DFT results

C4H10N2O4 [#19], at p = 4 GPa by rVV10 -> calculated band gap 4.7 eV; vs expt.: C4H10N2O4 (P212121) at ambient pressure: optical gap 5.1 eV (single crystal, UV-vis absorbance and diffuse reflectance edge)
ScBi2FeO6 [#148], same cell size and shape as TiBi2FeO6 by LAK (remark: doubtful: a control may not isolate what it is meant to, or may not be quite as described) -> calculated band gap 1.8 eV
Mg7Ga [#187] by SCAN -> calculated band gap 0.0 eV
GaAl2N3 [#156] by GLLB-SC -> calculated band gap 4.8 eV; vs expt.: GaAl2N3 (alloy, P63mc): band gap 4.87 eV (film, optical transmittance and reflectance)